According to hybrid DFT (HSE06), CsClF₂ (space group R3̄m) (remark: doubtful: it relaxed to a cell whose proportions differ from the given one's by over 8%) has a computed min. direct gap of 5.742 eV and a reciprocal of the direction-averaged inverse hole effective mass of 4.777 m₀.
At the HSEsol level, Pd₆Cu₂B (space group Fm3̄m) shows a computed band gap of 0.00 eV.
At the GFN1-xTB (tight binding) level, Ga2Al5P7 (space group R3m) shows a V/N of 21.7 Å3/atom.
At the mBEEF level, B2 VRu (space group Pm3̄m) (P4/mmm before relaxation) shows a heat of formation of -0.31 eV/atom.
At the hybrid DFT (HSE06) level, Ce₃Ni₂B₂N₃ (space group I4/mmm) ((001)-plane biaxial strain: -0.5%) shows a DOS within ~0.2 eV of E_F of 0.537 states/eV per atom.
According to DFT-PBEsol, ScCr₂AlO₆ (space group R3) (+1.6% [0001] uniaxial strain, lateral dimensions fixed) has a mean nearest-neighbour (NN) spacing of 1.945 Å, a d_min(Sc–first shell) of 2.034 Å and a longest Sc–X distance (X = first-shell neighbor) of 2.198 Å.
According to rSCAN, Sr₂CN₂F₂ (space group P3̄m1) has a heat of formation of -2.38 eV/atom.
According to LAK, NbMo₂S₄Se₂ (space group P3m1) has a DOS within ~0.2 eV of E_F of 0.278 states/eV per atom.
At the SevenNet-l3i5 (machine-learned potential) level, Ni₉GaGe₂ (space group I4/mmm) (I4/mmm atomic arrangement with 56% mixed pairs) shows a heat of formation of -0.29 eV/atom.
At the HSE12s level, Hf₄Fe₄Cu₂Rh₂AlIn₃ (space group Fmm2) ((001)-plane biaxial strain: -0.5%) shows a magnetization M of 0.34 μ_B/atom.
At the PBE+U level, Na₄Cr₂O₅ (space group Fddd) shows a V/N of 12.7 Å3/atom.
According to PET-OMAD-S (machine-learned potential), Ca₃Cu₂Be₂P₄ (space group P3̄m1) has a bulk modulus K of 79 GPa.
According to DFT-PBEsol, Mn₃Fe₂Pt (space group P3m1) (remark: not the ground state; doubtful) has a heat of formation of 0.07 eV/atom.
According to DFT (LDA), Fe3C2 (space group Cmcm) (remark: doubtful: it includes the strain energy of another functional's geometry) has a heat of formation of 0.03 eV/atom.
According to DFT (r2SCAN), RbKS5 (space group Cm) (on the lattice of RbKSe5) has an average electron effective mass of 1.27 m₀.
According to DFT-PBEsol, Rb₃RhH₆ (space group Fm3̄m) (3 GPa) has an onset of the high-absorption region (α ≥ 10/μm) of 4.050 eV, a reflectivity at 589 nm of 12.79 %, a n at 589 nm of 2.114, an Im(ñ) at 589 nm of 0.000, a n at 193 nm of 1.390 and an Im(ñ) at 193 nm of 0.981.
At the DFT (LDA) level, Rh3Ni3Ru2Al8 (space group P4mm) shows a DOS within ~0.4 eV of E_F of 0.310 states/eV per atom.
According to optPBE-vdW, HfMoFe (space group Imma) has a DOS within ~0.2 eV of E_F of 0.929 states/eV per atom.
According to DFT (r2SCAN), Nb₃MoRu₂ (space group P4/mmm) (uniaxial strain ∥ [001]: +0.75%) has a V/N of 16.2 Å3/atom.
At the Stillinger-Weber (force field) level, ordered HgS₀.₂₅Se₀.₇₅ (space group Pmm2) shows a bulk modulus K of 55 GPa.
At the GFN1-xTB (tight binding) level, rhombohedral WS₂ (uniaxial strain ∥ [11̄00]: +1%) (remark: doubtful: it relaxed to a cell whose proportions differ from the given one's by over 8%) shows a computed min. direct gap of 2.056 eV. Experiment gives unstrained WS2 (3R, R3m) a smallest direct gap of 2.06 eV (77 K, A exciton transition energy, exciton binding not added).
According to PET-MAD-S 1.6 (machine-learned potential), Rb₂LiAuH₆ (space group I4/mmm) has a V/N of 15.8 Å3/atom.
At the DFT (r2SCAN) level, Cu₂TiTe₃ (space group P2₁/m) (with the lattice vectors of Cu₂ZrTe₃) shows a computed min. direct gap of 0.194 eV.
According to DFT (r2SCAN), Ba₄CoAu (space group C2/m) (with the lattice vectors of Ba₄PtAu) has a bulk modulus K of 10 GPa.
According to hybrid DFT (HSE06), HfFe₂ (space group Fd3̄m) (tetrahedral spin order) has a magnetization M of 0.00 μ_B/atom. In experiments on HfFe2 (Fd-3m), the net moment is 1.12 μB/atom (at 4.2 K).
At the DFT (LDA) level, Y2Ni2In (space group Immm) shows a computed band gap of 0.00 eV.
According to optPBE-vdW, PtCo₃Al (space group Imm2) has a heat of formation of -0.28 eV/atom.
At the DFT (r2SCAN) level, NpAsS (space group P4/nmm) ((001)-plane biaxial strain: +0.5%) shows a magnetization M of 1.27 μ_B/atom.
According to DFT (r2SCAN), Ru₃Al₅ (space group C2/m) has a crystallographic density D_x of 6.597 g/cm³, a mean nearest-neighbour (NN) spacing of 2.540 Å, a lattice parameter along the a axis of 8.926 Å, a unit cell dimension b of 3.121 Å, a c of 8.616 Å and a conventional unit-cell parameter β of 113.2 deg.
According to DFT-PBEsol, weberite-type Gd₃NbO₇ (space group C222₁) (5 GPa) has a lattice parameter along the a axis of 7.378 Å, a unit cell dimension b of 10.46 Å, a c of 7.449 Å, a crystallographic density D_x of 7.820 g/cm³, a mean nearest-neighbour (NN) spacing of 2.086 Å and a d_min(Gd–first shell) of 2.210 Å.
According to N12, CoCuAl₂ (space group Cmme) has a DOS within ~0.2 eV of E_F of 0.130 states/eV per atom.
According to DFT-PBEsol, TiFeNiGa (space group F-43m) (remark: not the ground state) has a heat of formation of -0.49 eV/atom.